Simulation summary

Cs4RbCuSb2 (R-3m) by HSE06 -> CBM effective mass 0.20 m_0
tetragonal B2AsN (P-4m2, #115) by r²SCAN -> CBM effective mass 0.35 m_0
NaBeSb (P4/nmm), on the lattice of NaBeAs by HSE06 (remark: doubtful: two programs disagree under PBEsol) -> CBM effective mass 0.43 m_0
trigonal MgZn5Se2Te4 (P3m1, #156), -2.4% (0001) biaxial strain by HSE06 -> CBM effective mass 0.15 m_0
hexagonal molybdenum diselenide (MoSe2) (P-6m2, #187) by SOGGA11 -> CBM effective mass 0.68 m_0; vs experiment: MoSe2 (1H monolayer, P63/mmc): electron mass = 0.8 m_e (monolayer, temperature dependence of Shubnikov-de Haas oscillation amplitude)
trigonal Li2ThBi2 (P-3m1, #164) by LDA (VWN) -> CBM effective mass 0.38 m_0
rhombohedral silver gallium sulfide (AgGaS2) (R-3m, #166), under +2.25% shear between [11-20] and [1-100] by HSE06 -> CBM effective mass 0.32 m_0
monoclinic TlRbK2Cl4 (P2/m, #10) by r²SCAN -> CBM effective mass 0.69 m_0
C4H9NO3 (P212121) by r2SCAN+D4 (remark: doubtful) -> CBM effective mass 7.69 m_0
trigonal HfMo2S8 (P-3m1, #164) by sX-LDA (remark: doubtful) -> CBM effective mass 0.66 m_0
cubic BYNO (Ba2YNbO6) (Fm-3m, #225), under biaxial strain of +2.4% in the (001) plane, other dimensions fixed by r²SCAN (remark: doubtful) -> CBM effective mass 0.76 m_0
tetragonal KMg4PAs2 (P4/mmm, #123), P = 4 GPa by TASK -> CBM effective mass 0.33 m_0
As2S2Se (R-3m), +1.5% biaxial strain in the (0001) plane, other dimensions held by rev-vdW-DF2 -> CBM effective mass 0.16 m_0
N (P-1) by r2SCAN-L -> CBM effective mass 1.46 m_0
Sr2SiGeH12 (R-3m), -1.2% biaxial strain in the (0001) plane by PBEsol -> CBM effective mass 0.29 m_0
C4H5N3O2 (P1), -1.5% uniaxial strain along [100] by r2SCAN+D3(BJ) -> CBM effective mass 3.15 m_0
SiO2 (P21), +4.5% shear strain between [100] and [010] by r2SCAN+D3(BJ) -> CBM effective mass 0.54 m_0; vs experiment: SiO2 (amorphous): electron mass = 0.5 m_e (film, tunnelling effective mass, thermally grown thin oxide, Fowler-Nordheim tunnelling)
Na2BiFeO4 (P2/m) by PBEsol (remark: doubtful) -> CBM effective mass 3.12 m_0
tetragonal KHBr2 (I4/mcm, #140), under +4.5% shear between [001] and [100] by HSE06 -> CBM effective mass 0.35 m_0
NpF3 (P63/m) by HISS -> CBM effective mass 0.67 m_0
monoclinic InAl2Ga2Sb5 (Cm, #8), ordered variant in Cm by PBEsol -> CBM effective mass 0.03 m_0
orthorhombic BaCa3O4 (Cmmm, #65) by mBEEF -> CBM effective mass 0.61 m_0
C38H22 (P21/c), at 1 GPa by HSE06+D3(BJ) (remark: doubtful) -> CBM effective mass 2.70 m_0
O (Pnnm) by rev-vdW-DF2 -> CBM effective mass 2.43 m_0
C2HBr5 (Pnma), at 1.5 GPa by optB88-vdW -> CBM effective mass 1.19 m_0
rhombohedral BeZn4S5 (R3m, #160) by PBEsol -> CBM effective mass 0.20 m_0
rhombohedral MgY2Te4 (R-3m, #166) by rev-vdW-DF2 -> CBM effective mass 0.44 m_0
trigonal Sr3Y2MoO9 (P-3m1, #164) by revTPSS -> CBM effective mass 0.77 m_0
monoclinic lead nickel tungstate (Pb2NiWO6) (C2/m, #12) by PBEsol (remark: doubtful) -> CBM effective mass 0.71 m_0
CdHgZn2S4 (P1) by r²SCAN -> CBM effective mass 0.14 m_0
orthorhombic sodium tetraselenophosphate (Na3PSe4) (Pmn21, #31) by MS0 -> CBM effective mass 0.46 m_0
triclinic Mo2O2ICl7 (P1, #1), P = 1 GPa by GLLB-SC -> CBM effective mass 1.61 m_0